Computed values

compound	space group	case	functional	remark	result	measured
Ir4 Mg1 Sc1	F4̄3m	uniaxial [111] strain of +0.5%	PET-OMat-S (machine-learned potential)	-	energy relative to the unstrained structure 0.367 meV per atom; axial stress under uniaxial loading (tensile positive) 1.401 GPa	-
GeBi2Se2Te2	R-3m	-	mBEEF	-	average volume per atom 28 Å³ per atom	-
AgCdAlTe3	Cm	-	DFT-r2SCAN	-	average volume per atom 32 Å³ per atom	-
Ag3 Al6 Au5	Amm2	-	DFT-PBEsol	-	density of electronic states g(E) within roughly 0.4 eV on either side of the Fermi level 0.209 states/eV per atom	-
Ga2 Mg1 Y3	P4/mmm	-	DFT-HSE06	-	elastic stiffness constant C33 86.81 GPa; elastic stiffness constant C44 57.40 GPa; Poisson's ratio (Hill) 0.229; longitudinal sound velocity vl (polycrystalline) 4.739 km s⁻¹; transverse acoustic velocity vT in polycrystalline form 2.810 km s⁻¹; elastic Debye temperature θD 320.6 K	-
Pt1 S4 Sn1	P4̄m2	-	DFT-r2SCAN	-	electron band mass 0.59 m_0	-
Ba1 Fe1 O6 Rh1	P312	P = 4.5 GPa	PBEsol+DMFT	-	maximum long-time d-shell magnetic moment in the paramagnetic phase 2.256 μB; largest instantaneous d-electron local moment 2.710 μB	-
Ni1 P3 Si2	Imm2	uniaxial [001] strain of +1.5%	DFT-r2SCAN	-	a 3.486 angstrom; b 11.02 angstrom; unit-cell parameter c 5.365 angstrom; crystallographic density Dx 3.348 g/cm3; mean nearest-neighbor separation 2.213 angstrom; shortest Si nearest-neighbour distance 2.253 angstrom	Ni1 P3 Si2 (Imm2): a = 3.505, b = 11.071, c = 5.307 Å (X-ray diffraction, on the paper's own axes)
Hf2TiSe6	C2/m	-0.5% uniaxial strain along [010]	HSE06+D3	-	a 14.10 angstrom; b 3.657 angstrom; unit-cell parameter c 8.940 angstrom; crystallographic density Dx 6.648 g/cm3; mean nearest-neighbor separation 2.597 angstrom; shortest Se nearest-neighbour distance 2.558 angstrom	-
Ag2 Ga2 S1 Te3	Pm	P1-ordered, unlike-pair fraction 50%	PET-OMAD-S (machine-learned potential)	-	heat of formation -0.2 eV per atom	-
Cd1 O7 S2	P1̄	-	DFT-r2SCAN	doubtful: it includes the strain energy of another functional's geometry	heat of formation -1.5 eV per atom	-
Bi1 Nb1 O4	C2/c	(010) biaxial strain, ε = -0.75%	DFT-HSE06	-	d_max from O to its first coordination shell 1.917 angstrom; out-of-plane strain ε⊥ for the (010) orientation 0.690 %	-